With PBE, we obtain for Pt2BeB2 (I4/mmm) a volume per atom of 11 Å^3/atom.
With r2SCAN+rVV10, we obtain for CsBeBN₂ (Cc, No. 9) a volume per atom of 14 Å^3/atom.
With r²SCAN, we obtain for LiLa2Rh2 (P4/mbm) a volume per atom of 23 Å^3/atom.
With r²SCAN, we obtain for HfVCrGa₄ (I-4m2, No. 119) a volume per atom of 15 Å^3/atom.
Calculations on Ir₄Cd₂B₃ (Imm2, No. 44) with r2SCAN+rVV10 yield a volume per atom of 13 Å^3/atom.
Calculations on AlTaO₄ (P2/c, No. 13) with r²SCAN yield a volume per atom of 10 Å^3/atom. In experiments on AlTaO4 (C2/m), the volume is 11.73 Å³/atom (diffraction).
Calculations on BaSc₄Au₄ (P4/nmm, No. 129) with r²SCAN yield a volume per atom of 23 Å^3/atom.
With r²SCAN, we obtain for ZrGeTe (I4/mmm) a volume per atom of 27 Å^3/atom. In the lab, ZrGeTe (P4/nmm) shows a volume of 21.42 Å³/atom (diffraction).